DFT results

hexagonal diamond Si [P6₃/mmc, hexagonal], under biaxial strain of +4.5% in the (0001) plane, other dimensions fixed | EDIP (force field) (remark: without LO-TO splitting) | highest zone-center phonon frequency: 627 cm-1; vs measured: unstrained Si (4-layer polytype, P63/mmc): highest zone-centre phonon = 516 cm⁻¹ (powder, Raman at room temperature)
NbP [I4₁md, tetragonal], (100) in-plane biaxial strain of -1.6% | PBE | volume: 15.7 Å³/atom
SrBi₂Fe₂O₇ [R32, rhombohedral] | PBE+U | net magnetic moment: 0.00 μB/atom
Fe₃CoPt₃Ni₅ [Pmmm, orthorhombic], sheared by +2.25% between the [001] and [100] axes | r2SCAN | net magnetic moment: 1.38 μB/atom
wurtzite AlN [P63mc], on the lattice of GaN | HSEsol | theoretical smallest direct gap: 4.805 eV; vs measured: unstrained AlN (wurtzite, P63mc): band gap = 6.2 eV (298 K)
TiMoN [I-4m2], +1% uniaxial strain along [001] | LDA | volume: 11.5 Å³/atom
GaPN2O [Cm], +3% biaxial strain in the (001) plane | PBEsol | longest distance from P to its first shell of neighbours: 1.704 Å | strain normal to the (001) plane: -0.916 %
SrSnMoO₆ [P312, trigonal] | SevenNet-0 (machine-learned potential) (remark: without LO-TO splitting) | highest zone-center phonon frequency: 706 cm-1